{"compound": "triclinic C4H5BrN2O", "space_group": "P-1", "system": "pressurized to 3 GPa", "method": "HSE06+D3(BJ)", "calculated band gap [eV]": 4.65}
{"compound": "monoclinic C5FeO5", "space_group": "C2/c", "system": "(001)-plane biaxial strain: +2%", "method": "rVV10", "remark": "doubtful: two programs disagree under rVV10", "me* [m0]": 4.56}
{"compound": "hexagonal Ti2Co3Si", "space_group": "P6_3/mmc", "method": "optB86b-vdW", "density of states within about 0.4 eV of the Fermi energy [states/eV per atom]": 1.086}
{"compound": "cubic AgAuSn", "space_group": "F-43m", "method": "DFT (PBEsol)", "bulk elastic modulus [GPa]": 90}
{"compound": "triclinic C3H5NTe2", "space_group": "P-1", "system": "using the C3H5NSe2 cell parameters", "method": "r²SCAN+D3(BJ)", "calculated smallest valence-to-conduction band gap at the same k-point [eV]": 1.717}
{"compound": "tetragonal Nb4W", "space_group": "I4/m", "method": "DFT (PBEsol)", "mean atomic volume [Å^3/atom]": 17.1}
{"compound": "orthorhombic ordered GeSe0.5S1.5", "space_group": "Pmc2_1", "method": "r2SCAN meta-GGA", "optical reflectance for 589 nm light [%]": 38.88, "Im(ñ) at 589 nm": 1.175, "real part of the complex refractive index at 193 nm": 1.500, "Im(ñ) at 193 nm": 2.218}
{"compound": "hexagonal NbC", "space_group": "P6_3/mmc", "method": "HISS", "isotropic aggregate VS [km/s]": 4.680, "Debye temperature from elastic constants [K]": 700.0, "experiment": "NbC (NaCl type, Fm-3m): Debye temperature = 761 K (calorimetric)"}
{"compound": "tetragonal CaZnGa3", "space_group": "I-4m2", "method": "HSE06 hybrid DFT", "mean atomic volume [Å^3/atom]": 19.6}
{"compound": "laitakarite (Bi4Se3)", "space_group": "R-3m", "system": "-1.2% uniaxial strain along [11-20]", "method": "r²SCAN+D3(BJ)", "mean atomic volume [Å^3/atom]": 30.6, "experiment": "unstrained Bi4Se3 (R-3m): volume = 30.08 Å³/atom (diffraction)"}
{"compound": "TaFe4Zn", "space_group": "F-43m", "method": "r2SCAN meta-GGA", "calculated band gap [eV]": 0.00}
{"compound": "orthorhombic Ti2Ni3", "space_group": "Cmcm", "method": "MEAM (force field)", "remark": "doubtful: it relaxed to a cell whose proportions differ from the given one's by over 8%", "lowest optical phonon frequency at Γ (imaginary shown as negative) [cm-1]": 104.3}
{"compound": "trigonal SnMg7S6Se2", "space_group": "P3m1", "method": "HLE16", "me* [m0]": 1.47}
{"compound": "orthorhombic Hf4Zr2FeAs2", "space_group": "Amm2", "system": "ε_[010] = -1%, uniaxial", "method": "PBEsol+DMFT", "largest persistent d-electron local moment in the paramagnet [Bohr magnetons]": 0.312, "max. d-shell μ_inst [Bohr magnetons]": 1.766, "m*/m_band": 1.094}
{"compound": "Y2C3N6", "space_group": "C2/m", "system": "+2.4% biaxial strain in the (001) plane, other dimensions held", "method": "DFT (PBEsol)", "me* [m0]": 0.78}
{"compound": "orthorhombic Y2FeC", "space_group": "Immm", "method": "r2SCAN meta-GGA", "total magnetic moment per atom [μ_B/atom]": 0.38}
{"compound": "MgIn2Se4", "space_group": "P-42m", "method": "mBEEF", "remark": "doubtful: it includes the strain energy of another functional's geometry", "total energy with respect to the R-3m structure [meV per atom]": -6.20}
{"compound": "monoclinic ordered SnS0.2Te0.8", "space_group": "C2/m", "method": "DFT (PBEsol)", "formation energy [eV per atom]": -0.30}
{"compound": "HfMo3S6Te2", "space_group": "P3m1", "method": "HSE06+D3(BJ)", "calculated band gap [eV]": 0.00}
{"compound": "Ga2SeS", "space_group": "P2/m", "system": "-1% uniaxial strain along [010]", "method": "HSE06 hybrid DFT", "calculated band gap [eV]": 2.17}
{"compound": "monoclinic InB3NP3", "space_group": "Pm", "system": "pressurized to 6 GPa", "method": "r2SCAN meta-GGA", "longest N bond length in the first coordination shell [Å]": 1.504, "volumetric strain [%]": -5.569}
{"compound": "rhombohedral RuCo3Ag", "space_group": "R3m", "method": "DFT-LDA", "total magnetic moment per atom [μ_B/atom]": 0.94}
{"compound": "trigonal CaZn2O3", "space_group": "P3m1", "method": "MACE-MPA-0+D3(BJ) (machine-learned potential)", "mean atomic volume [Å^3/atom]": 13.9}
{"compound": "monoclinic LaPdPtGe2", "space_group": "C2", "method": "optB88-vdW", "remark": "doubtful: it includes the strain energy of another functional's geometry", "formation energy [eV per atom]": -0.83}
{"compound": "tetragonal CoCuO4", "space_group": "I4_1md", "system": "pressurized to 4 GPa", "method": "DFT-LDA", "density of states within about 0.4 eV of the Fermi energy [states/eV per atom]": 0.766, "spin polarization near EF [%]": -10.13, "maximum local spin moment [Bohr magnetons]": 0.860}
{"compound": "monoclinic B3AlN3Sb", "space_group": "Pm", "method": "DFT (PBEsol)", "calculated band gap [eV]": 0.00}
{"compound": "orthorhombic Cs2SnBrCl3I2", "space_group": "Amm2", "method": "PET-OMat-S (machine-learned potential)", "mean atomic volume [Å^3/atom]": 41.2}
{"compound": "tetragonal InSnSb", "space_group": "I4mm", "method": "r2SCAN meta-GGA", "remark": "without LO-TO splitting", "highest phonon wavenumber at q = 0 (without LO–TO splitting) [cm-1]": 92}
{"compound": "orthorhombic YNiCu", "space_group": "Pmma", "system": "(100)-plane biaxial strain: +2%", "method": "r2SCAN meta-GGA", "mean atomic volume [Å^3/atom]": 17.9}
{"compound": "trigonal Sn3ZrS3Se5", "space_group": "P3m1", "method": "HSE06 hybrid DFT", "calculated band gap [eV]": 1.34}
{"compound": "tetragonal ScMn2Ga4", "space_group": "I4/mmm", "method": "r2SCAN meta-GGA", "mean atomic volume [Å^3/atom]": 15.6}
{"compound": "K2CeF6", "space_group": "P-62m", "method": "PET-OMat-S (machine-learned potential)", "Hill-averaged shear modulus GH [GPa]": 20.84, "Hill-averaged Young's modulus [GPa]": 53.81, "C11 [GPa]": 70.41, "C12 [GPa]": 32.51, "C13 [GPa]": 19.04, "C33 [GPa]": 106.6}